DFT results

We ran EAM (force field) on cubic CuAl3 [Pm-3m] and found that its volume is 16 Å³/atom.

We ran PW91 on hexagonal Pd6GeSi2 [P-6] (under 9 GPa) and found that its volume is 14 Å³/atom.

When WMoN2 [P-6m2] (P-6m2 order with 62% unlike pairs) is calculated with PBE, the volume is 10 Å³/atom.

When trigonal YAlN2 [P3m1] (-2.4% biaxial strain parallel to (0001)) is calculated with PBEsol, the volume is 14 Å³/atom.

When orthorhombic TaW [Cmmm] is calculated with SevenNet-0 (machine-learned potential), the volume is 17 Å³/atom.

When orthorhombic ordered Hf0.25Zr0.75O2 [Pmm2] (-1% biaxial strain parallel to (100)) is calculated with PET-OMat-S (machine-learned potential), the volume is 11 Å³/atom.

In experiments on unstrained PbO (P4/nmm), the volume is 19.65 Å³/atom (30 K, diffraction). When alpha-PbO [P4/nmm] (-1.5% biaxial strain in the (001) plane) is calculated with LDA, the volume is 19 Å³/atom.

Measurements on unstrained TiO2 (P42/mnm) find a volume of 10.39 Å³/atom (diffraction). When TiO2(B) [C2/m] (-3% biaxial strain parallel to (001)) is calculated with PBEsol, the volume is 11 Å³/atom.